Computed values

Compound  Symmetry  System  experimental value  Theory  Calculated band-gap energy [eV]
SrBa4Se4S  Immm  -  -  LDA  2.19
CaSn2Te3  P-3m1  -1% biaxial strain in the (0001) plane  -  GLLB-SC  1.10
cubic Br  I-43m, no. 217  -  -  HSE06+D3  2.23
monoclinic C4Br6  C2/m, no. 12  -  -  HSE06+D3(BJ)  4.43
trigonal In6N4PAs  P3m1, no. 156  -  -  optB88-vdW  0.00
tetragonal Zr2Si  I4/mcm, no. 140  -  band gap 0 eV (tetragonal, metallic, no gap)  TPSS  0.00
M'-ErTaO4  -  -  -  PBEsol  0.59
LaPt4NiGa2  R-3m  -  -  PBEsol  0.00
tetragonal Ti2TaNbNi2Ge10  I4/mmm, no. 139  -  -  TASK  0.00
LaInBi2  P6/mmm  -  -  PBEsol  0.00
monoclinic CoRu5Sn6  C2/m, no. 12  -  -  TM  0.00
orthorhombic KSiO2H  Cmcm, no. 63  -  -  DSH  9.59
hexagonal U2Zr  P6/mmm, no. 191  -  -  HSE06  0.00
monoclinic MnReB8  P2/m, no. 10  -  -  HSEsol  0.00
hexagonal ZnS  P63mc, no. 186  -  ZnS (phase not stated): band gap 3.6 eV (bulk)  HSE06  3.40
Pd4Ag5  Immm  +3% biaxial strain in the (100) plane  -  LDA  0.00
cubic ZrB12  Fm-3m, no. 225  +2.4% biaxial strain in the (111) plane, other dimensions held  unstrained ZrB12 (Fm-3m): band gap 0 eV (a metal, no gap)  HSE06  0.00
Ruddlesden–Popper Li2SrNb2O7  I4/mmm, no. 139  +1% biaxial strain in the (001) plane  -  GW (G0W0 from PBE)  2.99
monoclinic Ga6AlN2As5  Cm, no. 8  -3.6% uniaxial strain along [010], other dimensions held  -  HSE06  0.75
orthorhombic V5CrMn6  Immm, no. 71  -  -  PBEsol  0.00
orthorhombic Zr3Ge4  Cmcm, no. 63  -  -  optB88-vdW  0.00
hexagonal LaNiGe  P63/mmc, no. 194  -  -  HSE06  0.00
trigonal Sr3PbTi2O9  P-3m1, no. 164  -  -  HSE06  3.80
cubic Li2Ti3NbO8  P4332, no. 212  -  -  HSE06  0.00